Computed values

Calculations on ordered In₀.₇₅Ga₀.₂₅P (Cm) (fixed In₃GaAs₄ cell) with DFT-LDA yield a calculated band gap of 0.00 eV. Measurements on In0.75Ga0.25P (P63mc) find a band gap of 1.6 eV (nanostructure, 10 K, photoluminescence assigned to band-to-band emission).
With r2SCAN meta-GGA, we obtain for ordered Zr₀.₅Ti₀.₅O₂ (Cmmm) a calculated band gap of 2.66 eV. Measurements on Zr0.5Ti0.5O2 (alloy, Pbcn) find a band gap of 3.65 eV (diffuse reflectance at room temperature).
With optB88-vdW, we obtain for CuHgBa₂O₄ (P4/mmm) (+1.6% isotropic strain within the (100) plane) a calculated band gap of 0.00 eV.
Calculations on WO2F2 (Pmc21) (+1% biaxial strain in the (100) plane) with HSE06@PBE yield a calculated band gap of 3.89 eV.
Calculations on Li₂ClF (P4/mmm) (-1.5% [100] uniaxial strain) with PBE+D3(BJ) yield a calculated band gap of 6.68 eV.
With HSE06@PBE, we obtain for LiRhO2 (R-3m) a calculated band gap of 2.28 eV.
With PBE+D3, we obtain for Sb2Se3 (Pnma) (+3% uniaxial strain along [010]) a calculated band gap of 0.61 eV. In experiments on unstrained Sb2Se3 (orthorhombic, Pnma), the band gap is 1.2 eV.
With DFT (PBE), we obtain for a 2D sheet of InBr a calculated band gap of 2.41 eV.
With r2SCAN meta-GGA, we obtain for HfGeSi₂O₈ (P3m1) (pressure: 1.5 GPa) a calculated band gap of 4.85 eV.
Calculations on Cs₂FBr (R3̄m) (fixed Cs₂FCl cell) with HSE06@PBE yield a calculated band gap of 5.69 eV.
Calculations on Pb₃Y (Pm3̄m) with vdW-DF-cx yield a calculated band gap of 0.00 eV. In the lab, Pb3Y (Pm-3m) shows a band gap of 0 eV (L1_2, a metal, no gap).
Calculations on FeIn₂F₄ (I4/mmm) with HSE06 hybrid DFT yield a calculated band gap of 0.00 eV.
Calculations on TlAlPt₄P₃I₃ (P3m1) with r2SCAN meta-GGA yield a calculated band gap of 0.00 eV.
With DFT (PBE), we obtain for ordered In₀.₇₅Al₀.₂₅P₀.₇₅Sb₀.₂₅ (Amm2) a calculated band gap of 0.00 eV.
With DFT (PBEsol), we obtain for YLaO₃ (P3̄m1) (+2.4% isotropic strain within the (0001) plane) a calculated band gap of 3.52 eV.
Calculations on GeBiSb₃Te₇ (P3m1) (-3.6% isotropic strain within the (0001) plane) with DFT-LDA yield a calculated band gap of 0.00 eV.